DFT results

formula & space group & observed & functional & magnetic moment per atom [μB/atom] \\
\hline
tetragonal Ta$_{2}$O$_{5}$ & I4$_{1}$/amd, #141 & - & r2SCAN+U+rVV10 & 0.00 \\
La2GeS & R-3m & - & r2SCAN+rVV10 & 0.00 \\
VFe & I4/mcm & VFe (Pm-3m): net moment 0.41 μB/atom (roughly) & PBEsol & 0.18 \\
monoclinic Pd$_{2}$CoSr$_{2}$Si & C2/m, #12 & - & r2SCAN & 0.00 \\
triclinic Bi$_{3}$S$_{5}$ & P$\bar{1}$, #2 & - & r2SCAN+rVV10 & 0.00 \\
GaNbSbO5 & C2/c & - & r2SCAN+rVV10 & 0.00 \\
rhombohedral Tc$_{5}$Sr$_{4}$O$_{15}$ & R$\bar{3}$m, #166 & - & r2SCAN & 0.00 \\
orthorhombic AlHfBa & Pmmm, #47 & - & r2SCAN & 0.04 \\